DFT results

We ran r²SCAN on NbRuP (space group Pnma) and found that its magnetic moment per atom is 0.00 μ_B/atom.
We ran r²SCAN+U on LiMn4O8 (space group P2_12_12_1) and found that its modulus of rigidity (G) is 67 GPa and its elastic modulus is 170 GPa.
We ran r²SCAN+rVV10 on LiNbN2 (space group Pnma) and found that its magnetic moment per atom is 0.00 μ_B/atom.
In the lab, LiGaSe2 (Pna21) shows a band gap of 3.34 eV (single crystal, 298 K). We ran an optimally tuned hybrid with spin-orbit coupling on lithium gallium selenide (space group Pna2_1) and found that its computed electronic band gap is 3.88 eV.
When SrLaInO4 (space group Pnma) is calculated with r²SCAN, the modulus of rigidity (G) is 51 GPa and the elastic modulus is 134 GPa.
When CaSnO3 (R-3) is measured, the band gap is 4.4 eV (powder, optical absorption). When calcium stannate (space group R-3) is calculated with r²SCAN, the computed electronic band gap is 3.78 eV.
We ran r²SCAN on Sr5Pt2Zn5 (space group Cmcm) and found that its magnetic moment per atom is 0.00 μ_B/atom.
We ran r²SCAN on CaYCuAs2(21-30) (space group P6_3mc) and found that its γ_surf is 1.11 J m-2.
We ran r²SCAN on Zr3ON (space group R-3) and found that its surface energy of the most stable facet and termination is 1.51 J m-2 and its work function of the most stable termination of the lowest-energy surface is 4.01 eV.
We ran derived from HSE06, and from the study of doping limits (r²SCAN, against HSE06's band edges) on AuP2 (space group P2_1/c) and found that its energy span from the hole-doping limit to the electron-doping limit is 1.24 eV.
We ran r²SCAN on H(i) in hexagonal Pd2Ge (space group P-62m) and found that its E_bind (single H interstitial) is -0.55 eV, its relaxation volume of one H interstitial is 3.8 Å3 and its M_tot(host cell + one H atom) − M_tot(host cell) is 0.00 μB.
When Nb3Si2 (space group P4/mbm) is calculated with r²SCAN+rVV10, the volume per atom is 15.8 Å3/atom.
We ran the study of a defect (r²SCAN, against HSE06's band edges, with one trapped carrier's self-interaction removed) on Li(Mg) in Ca2MgO3 (space group P-3m1) and found that its formation energy of the defect with the Fermi level at mid-gap, under growth conditions that favour it is -0.65 eV and its ΔH_f of the defect at E_F = E_VBM + E_g/2 on its energetically preferred site, in its most favorable growth limit is -0.65 eV.
When La327(111) (space group Cmcm) is calculated with r²SCAN, the γ_surf is 1.24 J m-2.
When ScIn2(131) (space group Cmmm) is calculated with r²SCAN+rVV10, the γ_surf is 1.05 J m-2.
We ran r²SCAN+U on orthorhombic LuGaO3 and found that its K_0 is 208 GPa.